Computed values

HSE06 run on orthorhombic CoReTi₄ (Cmmm) finished: density of states within about 0.2 eV of the Fermi level = 0.824 states/eV per atom, shear modulus (Hill average) = 87.54 GPa, Young's modulus (Hill average) = 225.0 GPa, Poisson's ratio (Hill average) = 0.285, longitudinal speed of sound in a polycrystal = 5.984 km/s, transverse speed of sound in a polycrystal = 3.280 km/s
TM run on rhombohedral BaMgZn₂ (R3m), +2% uniaxial deformation along [0001] finished: density of states within about 0.2 eV of the Fermi level = 0.755 states/eV per atom, mean Fermi velocity = 4.049 10⁵ m/s
PBEsol run on trigonal C₄CrSiTi₂ (P3m1), at the lattice parameters of WTi₂SiC₄ finished: density of states within about 0.2 eV of the Fermi level = 0.225 states/eV per atom, spin polarisation near the Fermi level = 30.29 %, largest spin moment on one atom = 1.774 μB
PBEsol run on monoclinic HfSe₆Ti₂ (C2/m), (001)-plane biaxial strain: -0.8% finished: density of states within about 0.2 eV of the Fermi level = 0.492 states/eV per atom, energy relative to the unstrained cell = 0.796 meV/atom, mean in-plane stress, positive in tension = -0.608 GPa
r2SCAN run on tetragonal GeLuRu₂Si (I4mm) finished: density of states within about 0.2 eV of the Fermi level = 0.471 states/eV per atom
HISS run on trigonal CGe₃Sn₄ (P3m1) (remark: doubtful) finished: density of states within about 0.2 eV of the Fermi level = 0.079 states/eV per atom
PBEsol run on CaSr2PdO5 (Immm) finished: density of states within about 0.2 eV of the Fermi level = 0.272 states/eV per atom
HSE06 run on trigonal Al₂C₂Cr₃Hf (P3m1) finished: density of states within about 0.2 eV of the Fermi level = 0.270 states/eV per atom, shear modulus (Hill average) = 139.7 GPa, Young's modulus (Hill average) = 336.6 GPa, elastic constant C11 = 371.8 GPa, elastic constant C12 = 87.46 GPa, elastic constant C13 = 118.4 GPa
r2SCAN run on TaCo2Al (Fm-3m), +1% biaxial strain in the (001) plane, other dimensions held finished: density of states within about 0.2 eV of the Fermi level = 0.205 states/eV per atom, mean Fermi velocity = 4.836 10⁵ m/s, spin polarisation near the Fermi level = 100 %, largest spin moment on one atom = 1.179 μB, energy relative to the unstrained cell = 3.724 meV/atom, mean in-plane stress, positive in tension = 4.658 GPa [lab value: unstrained TaCo2Al (Fm-3m): ordered moment 0.75 μB (for Co)]
SCAN run on NiVGe (I4/mmm) finished: density of states within about 0.2 eV of the Fermi level = 0.949 states/eV per atom
r²SCAN+rVV10+SOC run on orthorhombic AgAuIn₄La₂ (Amm2) finished: density of states within about 0.2 eV of the Fermi level = 0.417 states/eV per atom
r2SCAN run on tetragonal Br₄Cl₂IrRb₂ (I4/mmm) finished: density of states within about 0.2 eV of the Fermi level = 0.646 states/eV per atom, spin polarisation near the Fermi level = -92.08 %, largest spin moment on one atom = 0.608 μB
HSE06 run on tetragonal AlIn₂Mn₅ (I4/mmm) finished: density of states within about 0.2 eV of the Fermi level = 0.416 states/eV per atom, spin polarisation near the Fermi level = -37.24 %, largest spin moment on one atom = 3.709 μB
rev-vdW-DF2 run on orthorhombic AsNiZr (Cmcm) finished: density of states within about 0.2 eV of the Fermi level = 0.846 states/eV per atom
N12 run on hexagonal europic chloride finished: density of states within about 0.2 eV of the Fermi level = 1.877 states/eV per atom, spin polarisation near the Fermi level = 96.13 %, largest spin moment on one atom = 6.259 μB
PBEsol run on hexagonal AlHf₅ (P-62m), at the lattice parameters of Ti₅Al finished: density of states within about 0.2 eV of the Fermi level = 0.565 states/eV per atom